Computed values

Compound & Symmetry & System & Theory & Remark & Result & lab value \\
\hline
monoclinic Bi$_4$O$_3$(BO$_3$)$_2$ & P2$_1$/c, No. 14 & - & r2SCAN, corrected for spin-orbit coupling & - & calculated band gap 2.82 eV & band gap 3.02 eV \\
eulytine-type Bi$_4$Ge$_3$O$_{12}$ & - & - & r²SCAN & - & volume 15.5 Å³ per atom & volume 15.34 Å³/atom (diffraction) \\
Tl4CdI6 & P4/mnc & on the r2SCAN+rVV10 structure & PBE0 & - & calculated band gap 3.23 eV & band gap 2.8 eV \\
C15 NbCr$_2$ & Fd$\bar{3}$m, No. 227 & - & r2SCAN+D4 & - & elastic constant C33 314 GPa; elastic constant C44 74.4 GPa; elastic constant C66 74.4 GPa & - \\
cubic BAs & - & - & optB86b-vdW & without LO-TO splitting & highest zone-center phonon 681 cm⁻¹ & highest zone-centre phonon 698 cm⁻¹ (zinc blende, single crystal, 294 K, Raman spectroscopy) \\
rhombohedral Na$_2$SrGeS$_4$ & R3c, No. 161 & - & HSE06 & - & formation energy -1.29 eV per atom & - \\
cubic CoSb$_3$ & Im$\bar{3}$, No. 204 & - & r2SCANh & - & elastic constant C33 209 GPa; elastic constant C44 61.2 GPa; elastic constant C66 61.2 GPa & - \\
monoclinic Bi$_3$O$_4$Cl & C2/c, No. 15 & - & r2SCAN+D3 & - & lattice constant a 19.257 Å; lattice constant b 5.656 Å; lattice constant c 5.689 Å; cell angle β 105.88 degrees & - \\
ZnSe & - & - & vdW-DF3-opt2 & - & TO phonon at Γ 202 cm⁻¹ & zone-centre TO phonon 207 cm⁻¹ (zincblende, 298 K, Raman scattering) \\
trigonal RbFeMo$_2$O$_8$ & P$\bar{3}$m1, No. 164 & - & optB86b-vdW & - & spin moment of Fe 3.77 μB & RbFeMo2O8 (P-3): ordered moment 3.9 μB (for Fe, 2 K, neutron diffraction) \\
spinel CuRh2S4 & Fd-3m & - & MS2 & - & magnetic moment 0.00 μB per atom & - \\
orthorhombic BaFe$_2$Se$_3$ & Pnma, No. 62 & - & revPBE & - & formation energy -0.85 eV per atom & - \\
orthorhombic Mo$_2$C & - & - & PET-OMat (a learned potential that was trained on PBE), at its own relaxed structure and not DFT's & - & volume 12.5 Å³ per atom & - \\
monoclinic NaSb & P2$_1$/c, No. 14 & on the r2SCAN+rVV10 structure & HLE17 & - & calculated least direct gap 0.86 eV & band gap 0.82 eV \\
tetragonal ThOSe & P4/nmm, No. 129 & - & r2SCAN0 & - & lattice constant a 4.024 Å; lattice constant c 7.043 Å & a = 4.038, c = 7.019 Å (PbFCl type, X-ray diffraction) \\
1T-NiTe2 & P-3m1 & - & BLYP & - & lattice constant a 3.962 Å; lattice constant c 5.931 Å & a = 3.86, c = 5.27 Å (single crystal, single-crystal X-ray diffraction) \\
monoclinic YCd$_4$O(BO$_3$)$_3$ & Cm, No. 8 & - & PBE & - & lattice constant a 8.007 Å; lattice constant b 15.917 Å; lattice constant c 3.531 Å; cell angle β 100.16 degrees & - \\
tetragonal Mn$_2$B & I4/mcm, No. 140 & - & r²SCAN & - & formation energy -0.27 eV per atom & formation enthalpy -91.6 kJ/mol (tetragonal, 298 K) \\
HoFeO$_3$ perovskite & - & - & LDA & 4f moments left out & spin moment of Fe 0.80 μB & ordered moment 4.6 μB (for Fe, neutron diffraction) \\
delafossite PdCrO$_2$ & - & - & r2SCAN+D3, Reuss's bound, as under hydrostatic pressure & - & bulk modulus 181 GPa & - \\
cubic TlMnCl$_3$ & - & - & BLYP & - & lattice constant a 5.144 Å & a = 5.02 Å (G0, cubic perovskite, 330 K) \\
mohite (Cu$_2$SnS$_3$) & - & - & optB86b-vdW & - & volume 20.2 Å³ per atom & volume 20.06 Å³/atom (293 K, diffraction) \\
CdI2-type GeI$_2$ & - & - & vdW-DF2 & - & volume 40.8 Å³ per atom & GeI2 (P-6m2): volume 32.94 Å³/atom (diffraction) \\
crocoite (PbCrO$_4$) & - & - & BLYP & - & formation energy -1.83 eV per atom & formation enthalpy -915 kJ/mol (monoclinic) \\